Calculations on wurtzite HgS (under uniaxial strain of -1.2% in the [112̄0] direction) with BLYP yield a volume of 28.9 Å^3/atom. When unstrained HgS (F-43m) is measured, the volume is 25.05 Å³/atom (diffraction). Calculations on TiVSi₂ (titanium vanadium silicide) in No. 71 with vdW-DF-cx yield a volume of 13.7 Å^3/atom. With PBE+D3(BJ), we obtain for Na₃AsS₄ in No. 114 ((100) in-plane biaxial strain of -2.4%) a volume of 20.1 Å^3/atom. Calculations on ZrSiC₂ in No. 186 with GGA-PBEsol yield a ΔEf of 0.02 eV atom⁻¹. With PBE+D3(BJ), we obtain for AlB₃N₄ in No. 44 (at 6 gigapascals) a volume of 9.1 Å^3/atom. Calculations on CoAgSi₂O₆ in No. 15 with PBE+U yield a maximum local spin moment of 2.740 μB. With rSCAN, we obtain for LiInFe₄O₈ (lithium indium iron oxide) in No. 216 (remark: not the ground state; doubtful) a net spin moment of 1.43 μB per atom. Calculations on wurtzite GaAs in P63mc (+1.5% uniaxial strain along [0001]) with HSE06@PBE yield a calculated bandgap energy of 0.95 eV. Experimentally, unstrained GaAs (phase not stated) has a band gap of 1.42 eV (crystalline material).